We ran DFT (PBEsol) on yttrium orthoaluminate (YAlO3) (R-3c, rhombohedral) (-1.2% axial strain in the [0001] direction) and found that its atomic volume is 10.0 Å3/atom. Experiment gives unstrained YAlO3 (P63/mmc) a volume of 12.34 Å³/atom (diffraction).

When Zn4TeSe3 (P-43m, cubic) (external pressure of 2 GPa) is calculated with DFT (PBE), the hole effective mass (harmonic mean over directions) is 0.208 m_0.

When Ga2NP (P-6m2) is calculated with DFT-LDA (remark: doubtful: it relaxed to a cell whose proportions differ from the given one's by over 8%), the atomic volume is 16.0 Å3/atom.

We ran r2SCAN meta-GGA on Na4HgAs2 (R-3m, rhombohedral) (in the Na4HgP2 lattice) (remark: without LO-TO splitting) and found that its highest optical phonon frequency at Γ is 250 cm-1.

We ran PBE+D3(BJ) on CsCdF2I (Pmmm, orthorhombic) (remark: doubtful; without LO-TO splitting) and found that its highest optical phonon frequency at Γ is 335 cm-1.

We ran PET-OMat-S+D3(BJ) (machine-learned potential) on Ga4SeS3 (P3m1, trigonal) (external pressure of 1 GPa) and found that its atomic volume is 21.6 Å3/atom.

We ran SevenNet-0+D3(BJ) (machine-learned potential) on HZO (HfZrO4) (Pc, monoclinic) and found that its atomic volume is 11.3 Å3/atom.

We ran DFT (PBE) on MgCdZn2O4 (P1) (remark: doubtful: it relaxed to a cell whose proportions differ from the given one's by over 8%) and found that its formation energy per atom is -1.60 eV/atom.

We ran DFT (PBEsol) on cubic barium stannate and found that its bulk modulus B is 152 GPa. Experimentally, it has a bulk modulus of 145.87 GPa (cubic, ceramic, 298 K, about 95% dense, derived from measured E and G).

We ran PET-OMAD-S+D3(BJ) (machine-learned potential) on MgI2O6 (P3, trigonal) (ε_biax = +1.6% in the (0001) plane) (remark: doubtful: it relaxed to a cell whose proportions differ from the given one's by over 8%) and found that its atomic volume is 12.7 Å3/atom.

When In2Ga2AsSb3 (Pmm2, orthorhombic) is calculated with PET-OMat-S (machine-learned potential), the shear modulus (VRH average) is 22.60 GPa, the E_Hill is 57.43 GPa, the νH is 0.271, the theoretical Vickers hardness (Hv, empirical model) is 3.413 GPa, the polycrystalline P-wave velocity is 3.671 km s⁻¹ and the aggregate shear-wave velocity VS is 2.059 km s⁻¹.

When RhCo (P-3m1, trigonal) (-0.5% axial strain in the [11-20] direction) is calculated with SevenNet-0 (machine-learned potential), the atomic volume is 12.7 Å3/atom.

We ran DFT-LDA on WMo4 (Fmmm, orthorhombic) and found that its DOS near EF (about ±0.2 eV) is 0.610 states/eV per atom.

We ran DFT (PBE) on lanthanum yttrium oxide (LaYO3) (P3m1, trigonal) (+2.4% axial strain in the [1-100] direction) (remark: without LO-TO splitting) and found that its highest optical phonon frequency at Γ is 479 cm-1.

We ran DFT (PBEsol) on MgZr3 (Pm-3m) and found that its bulk modulus B is 86 GPa.

We ran rev-vdW-DF2 on MgPbF4 (Pmn21, orthorhombic) and found that its formation energy per atom is -2.95 eV/atom.